CTaZr, (110)-cut slab, slab thickness of about 9 Å, indexed in the ordered cell, C atoms nearest the surface replaced with Si | HSE06 hybrid DFT | work function: 3.8 eV
beta1-AlCu3 (space group Fm-3m, No. 225), titanium at the aluminum position (Ti_Al), site fraction 1/8 | GGA-PBEsol (remark: doubtful) | substitution energy: 1.0 eV
CoNi5Si6 (space group Pmm2, No. 25), neutral antisite silicon on the nickel sublattice (Si_Ni) (site 2 of 5), 48-atom supercell, referenced to the pure elements | r2SCAN meta-GGA | defect formation energy: 3.4 eV
BrCaClH4O2 (space group Cm, No. 8) | r²SCAN0 | onset of strong absorption (10 per μm): 7.853 eV | reflectance at 589 nm: 4.604 % | refractive index at 589 nm: 1.546 | extinction coefficient at 589 nm: 0.000 | refractive index at 193 nm: 1.738 | extinction coefficient at 193 nm: 0.000
Ge6NbSc9 (space group P-6, No. 174), closely spaced impurity pair | HSE12s (remark: doubtful: it includes the strain energy of another functional's geometry) | interaction energy of the pair (negative for attraction): -0.513 eV
FeLa2LiO6 (space group R-3, No. 148), fluorine at the oxygen position (F_O), site fraction 1/24 | HSE06 hybrid DFT (remark: not the ground state; doubtful: it includes the strain energy of another functional's geometry) | substitution energy: -2.2 eV
BaCuSi (space group P4/nmm, No. 129) | r2SCAN meta-GGA | energy of formation: -0.3 eV per atom
AuCoSn4 (space group R-3m, No. 166), (10-10) surface plane, 7.7 Å thick film | HSE06 hybrid DFT (remark: doubtful: it includes the strain energy of another functional's geometry) | surface energy: 0.7 J/m²
wurtzite indium antimonide | r2SCAN meta-GGA | lattice constant a: 4.622 Å | lattice constant c: 7.617 Å | density: 5.575 g/cm³ | mean distance to the nearest neighbour: 2.837 Å | mean distance from In to its 4 nearest neighbours: 2.839 Å [measured: InSb (F-43m): density = 5.78 g/cm³ (300 K); InSb (P63mc): a = 4.571, c = 7.522 Å (nanostructure, X-ray diffraction)]
Cd2SeTe (space group Cm) | MACE-MPA-0 (machine-learned potential) | volume: 34 Å³ per atom
Ge5O12Si (space group Cm, No. 8) | r2SCAN meta-GGA | density: 3.757 g/cm³ | mean distance to the nearest neighbour: 1.700 Å | lattice constant a: 12.23 Å | lattice constant b: 9.413 Å | lattice constant c: 4.874 Å | β of the conventional cell: 113.2 °
NiPdGe (space group P-62m) | GGA-PBEsol | density of states within about 0.4 eV of the Fermi level: 0.468 states/eV per atom | energy of mixing from Pd2Ge and Ni2Ge in the P-62m structure: 95.80 meV/atom
Mg2Zr2Ti (space group I4/mmm) | SCAN+rVV10 (remark: doubtful: it includes the strain energy of another functional's geometry) | energy of formation: 0.0 eV per atom
PdGeS3, Au substituting for Pd in a sheet, 1 in 4 | HSE03 (remark: doubtful) | computed widest gap near the Fermi level: 0.672 eV | net spin moment of the cell: 0.000 μB | largest spin moment on one atom: 0.000 μB
AtCuO2Sr2 (space group R-3m, No. 166), nickel at the copper position (Ni_Cu), site fraction 1/4 | RS-DDH | computed gap between filled and empty levels: 3.125 eV | net spin moment of the cell: 1 μB | largest spin moment on one atom: 0.937 μB
PRbZn (space group P-6m2, No. 187), selenium at the phosphorus position (Se_P), site fraction 1/12 | HSE06 hybrid DFT | computed widest gap near the Fermi level: 1.402 eV | computed gap between filled and empty levels: 0.000 eV
AuLa2P4Pd3 (space group P-4m2, No. 115) | r²SCAN+SOC | density of states within about 0.4 eV of the Fermi level: 0.326 states/eV per atom
V3W6Cr2 (space group C2/m) | PET-OMat-S (machine-learned potential) | lowest optical phonon at the zone centre (negative if imaginary): 57.71 cm⁻¹
Zr3Pd4Sb2As2 (space group I-42m) | HSE06 hybrid DFT | mean electron mass: 0.27 electron masses
AuHf4Rh (space group P4/mmm, No. 123), titanium at the hafnium position (Ti_Hf) (13-fold site), site fraction 1/16 | r2SCAN meta-GGA | substitution energy: 0.2 eV
In5Ga3Te2Se4S2 (space group Pm) | PET-MAD-S 1.6+D3(BJ) (machine-learned potential) | shear modulus (Hill average): 15.32 GPa | Young's modulus (Hill average): 39.16 GPa | highest zone-centre vibration of the computed cell: 295.4 cm⁻¹ | energy of mixing from Ga4TeSe2S and In4TeSe2S in the P2/m structure: 11.99 meV/atom | Poisson's ratio (Hill average): 0.278
Zn8S4Se3Te (space group Pmm2), neutral S-on-Se antisite (site 2 of 2), 32-atom cell, from the pure elements | GGA-PBEsol | defect formation energy: -0.3 eV
AgCl3Na2 (space group Immm, No. 71), (001) surface plane, 11.7 Å thick film | mBEEF | computed band gap: 3.3 eV
BaSn2O3 (space group Pca21), As substituting for O (site 2 of 3), 1 in 12 | HSE06 hybrid DFT (remark: doubtful: a missing or small moment may come from starting with too little spin, or none) | computed widest gap near the Fermi level: 1.101 eV | computed gap between filled and empty levels: 0.000 eV
HgMgSe2 (space group Cm, No. 8), (010) surface plane, 8.6 Å thick film | HSE03 | computed band gap: 2.1 eV
Al3As6GaIn2 (space group P31m, No. 157), neutral antisite aluminum on the arsenic sublattice (Al_As) (next to 1 Al, 1 Ga and 2 In), 36-atom supercell, referenced to the pure elements | HSE06 hybrid DFT (remark: doubtful: it includes the strain energy of another functional's geometry) | defect formation energy: 3.3 eV
Bi2Sb4Se3Te6 (space group Cm, No. 8), 2D sheet, 1 ML | HSE12s (remark: doubtful) | ionization potential: 5.4 eV
IrNi2PdSi2 (space group P4mm, No. 99), bismuth at the silicon position (Bi_Si) (next to 1 Ir, 4 Ni and 4 Pd), site fraction 1/8 | r2SCAN meta-GGA | substitution energy: 3.1 eV
IrPTe (space group P2_13, No. 198), (001) surface plane, 9.0 Å thick film | HSE06 hybrid DFT | ionization potential: 5.2 eV
AuGaS2 (space group R-3m), As substituting for S, 1 in 14 | AM05 (remark: doubtful: it includes the strain energy of another functional's geometry) | substitution energy: 1.8 eV
xifengite (Fe5Si3), gold at the silicon position (Au_Si), site fraction 1/12 | GGA-PBEsol | substitution energy: 3.4 eV
CaAl2Si2-type As2BaMg2, (11-20) surface plane, 6.7 Å thick film | HSE06 hybrid DFT | ionization potential: 4.2 eV